Simulation summary

When Ni$_{Al}$ in RuPdGaAl [F$\bar{4}$3m] (25% Ni-doped) is calculated with vdW-DF-cx, the density of states N(E) averaged over approximately E$_{F}$ ± 0.4 eV is 0.570 states/eV per atom.
We ran r2SCAN on Cu$_{Fe}$ (next to 8 Fe) in Fe$_{3}$Ge [Fm$\bar{3}$m] (site fraction 1/24) and found that its substitution energy E$_{sub}$ is 0.6 eV.
When neutral S$_{Se}$ in V$_{5}$Se$_{2}$S$_{2}$ [C2/m] (27-atom supercell, referenced to the pure elements) is calculated with r²SCAN+rVV10+SOC (remark: doubtful: it includes the strain energy of another functional's geometry), the formation enthalpy is -0.7 eV.
When a (111) surface slab of Nb (around 11 Å in thickness) is calculated with PBEsol, the lattice parameter a is 5.372 Å, the ⟨d$_{NN}$⟩ is 2.756 Å and the thickness t measured between outermost atomic centres is 8.604 Å.
We ran r2SCAN on Ag$_{3}$AuSn$_{2}$Ti$_{2}$Te$_{8}$ [C2] and found that its enthalpy of formation is -0.3 eV per atom.
We ran r2SCAN on the Mo$_{2}$C(11$\bar{2}$0) surface [R$\bar{3}$m] (7.4 Å thick film) and found that its γ$_{surf}$ is 3.3 J/m2.
We ran vdW-DF-cx on the PdIn$_{2}$(010) surface [Fddd] (12.3 Å thick film) (remark: doubtful: it includes the strain energy of another functional's geometry) and found that its γ$_{surf}$ is 1.0 J/m2.
When the Hf$_{2}$CN$_{4}$(11$\bar{2}$0) surface [P$\bar{3}$m1] (3.5 Å thick film) is calculated with HISS+SOC, the ionization potential (IP) is 5.8 eV.
When Sb$_{Ag}$ in chalcopyrite AgGaSe$_{2}$ [I$\bar{4}$2d] (site fraction 1/8) is calculated with HSE06, the calculated maximum bandgap in the neighbourhood of the Fermi energy is 0.464 eV and the calculated gap between the highest occupied and lowest unoccupied levels is 0.459 eV. Measurements on undoped AgGaSe2 (I-42d) find a band gap of 1.83 eV.
We ran PET-OMat-S+D3(BJ) (machine-learned potential) on Al$_{16}$P$_{10}$SiAs$_{5}$ [Cc] (far configuration) and found that its energy of the pair relative to the two isolated defects is 0.199 eV.
We ran r2SCAN on As substituting for Si (8-fold site) in BaPd6Si4 [P-6m2] (1 in 12) and found that its substitution energy E$_{sub}$ is 0.3 eV.
We ran PBEsol on Sc$_{2}$Ag$_{2}$Al [Cmmm] and found that its density of states N(E) averaged over approximately E$_{F}$ ± 0.2 eV is 0.869 states/eV per atom.
We ran PET-MAD-S 1.6 (machine-learned potential) on the (001) surface of ScGe [Pnma] (10.8 Å film) and found that its γ$_{surf}$ is 1.6 J/m2.
We ran PBEsol on TiNiPdSiGe [Imm2] and found that its cell volume per atom is 14 Å^3/atom.
When a (10$\bar{1}$1) surface slab of Ta$_{7}$Cr$_{6}$ (around 8 Å in thickness) is calculated with HSE06, the density of states N(E) averaged over approximately E$_{F}$ ± 0.2 eV is 0.699 states/eV per atom.
We ran HSE06 on the BaOsF$_{6}$(11$\bar{2}$0) surface [R$\bar{3}$m] (7.5 Å thick film) and found that its electron affinity (EA) is 4.4 eV.
When SrInAlS$_{4}$ [P4/nbm] is calculated with HISS, the C$_{44}$ is 16.13 GPa, the ν$_{H}$ is 0.263, the longitudinal sound speed in the polycrystalline material is 4.404 km/s, the transverse sound velocity v$_{t}$ of the polycrystalline aggregate is 2.496 km/s and the Debye temperature (elastic) is 281.7 K.
We ran r²SCAN+rVV10 on Te substituting for Ga in GaS [R-3m] (1 in 14) and found that its substitution energy E$_{sub}$ is 4.1 eV.
We ran r2SCAN on the Au$_{6}$Ag$_{5}$Cu(001) surface [Immm] (12.1 Å thick film) and found that its γ$_{surf}$ is 1.0 J/m2.
We ran PBEsol on neutral Ag$_{i}$ in B1 InAs (periodic cell with 32 atoms) (remark: doubtful) and found that its density of states N(E) averaged over approximately E$_{F}$ ± 0.4 eV is 0.488 states/eV per atom.
When the (110) surface of RuNbO4 [I41md] (9.6 Å film) is calculated with r2SCAN, the γ$_{surf}$ is 1.4 J/m2.
We ran HISS on the (100) surface of ScSeS [P-1] (11.2 Å film) (remark: doubtful: the k-mesh, or the interpolation on it, may be too coarse) and found that its ionization potential (IP) is 5.3 eV.
We ran GAM on CsAu$_{3}$Se$_{2}$ [C2/m] and found that its cell volume per atom is 37 Å^3/atom. As measured, CsAu3Se2 (P-3m1) has a volume of 29.64 Å³/atom (diffraction).
When Sr$_{2}$AuIn$_{3}$ [Cm] is calculated with r²SCAN+SOC (remark: doubtful: it includes the strain energy of another functional's geometry), the enthalpy of formation is -0.7 eV per atom.